Sr2Mn3As2O2 (I4/mmm): calculated and measured properties

### Lattice constant c
| source | value | notes |
|---|---|---|
| GGA-PBEsol | 18.43 Å | calculated |
| measured | 18.738 Å | 4 K, neutron powder diffraction |

### Lattice constant a
| source | value | notes |
|---|---|---|
| GGA-PBEsol | 3.899 Å | calculated |
| measured | 4.142 Å | powder X-ray diffraction |
| measured | 4.131 Å | 4 K, neutron powder diffraction |
| measured | 4.141 Å | 300 K, neutron powder diffraction |

### Debye temperature
| source | value | notes |
|---|---|---|
| r²SCAN | 386 K | calculated |
| measured | 263 K | polycrystal, calorimetric, T^3 term of heat capacity |